* InGaN2 [P3m1]: MACE-MPA-0 (machine-learned potential) lowest optical phonon at the zone centre (negative if imaginary) 101.5 cm⁻¹
* LaCoO2S [Pmm2]: LDA+U calculated band gap 0.00 eV
* MnP-type iron arsenide: PET-OMat-S (machine-learned potential) volume 13.4 Å³ per atom [measured: volume 13.81 Å³/atom (diffraction)]
* Ge₅N₈Si [F4̄3m], +3% biaxial strain parallel to (111), zero out-of-plane strain: PET-MAD-S 1.6 (machine-learned potential) energy relative to the unstrained cell 32.99 meV/atom, mean in-plane stress, positive in tension 17.11 GPa
* O₄SiSn [C2]: HSE06@PBE calculated smallest direct gap 4.139 eV
* Al₂As₃Ga₄P₃ [P3m1], +0.5% axial strain in the [112̄0] direction: HSE06@PBE calculated band gap 1.56 eV
* O₆Sb₂Sn [R3]: SevenNet-l3i5 (machine-learned potential) elastic constant C44 23.67 GPa, Poisson's ratio (Hill average) 0.329, longitudinal speed of sound in a polycrystal 3.308 km/s, transverse speed of sound in a polycrystal 1.669 km/s, elastic Debye temperature 222.8 K
* antifluorite magnesium silicide: DFT-r2SCAN calculated smallest direct gap 2.492 eV [measured: smallest direct gap 2.17 eV (roughly, at 77 K, by reflectivity)]